Computed values

When CuMg$_{2}$GaSe$_{4}$ (copper magnesium gallium selenide) (No. 82) is calculated with r2SCAN, the formation energy is -1.00 eV per atom. We ran HSE06 on Ge$_{2}$VO$_{6}$ (No. 15) and found that its calculated least direct gap is 2.85 eV, its density is 4.27 g/cm³ and its energy above competing phases is 63 meV/atom. We ran r2SCAN on the (211) surface of SrSiO3 (Pm-3m) and found that its ionization energy is 6.03 eV. When Tl3F5 (Pnma) is calculated with HSE06, the calculated least direct gap is 3.11 eV and the calculated band gap with spin-orbit coupling is 3.06 eV. We ran r2SCAN+rVV10 on A15 Mo and found that its volume is 15.8 Å³ per atom. Experiment gives Mo (Im-3m) a volume of 15.58 Å³/atom (diffraction). When Mo$_{13}$Cr$_{3}$ intermetallic (No. 38) is calculated with r2SCAN (remark: 45% if the elements aren't told apart), the share of the equilibrium shape on its main form of face is 31 %. We ran r2SCAN on the (110) surface of NbSn intermetallic (No. 198) (remark: on (110), with the saddle 0.45 eV below the gas) and found that its barrier to splitting gaseous NH3 in r2SCAN is 0.00 eV. We ran r2SCAN on Bi$_{6}$O$_{5}$F$_{8}$ (No. 14) and found that its bulk modulus is 68 GPa.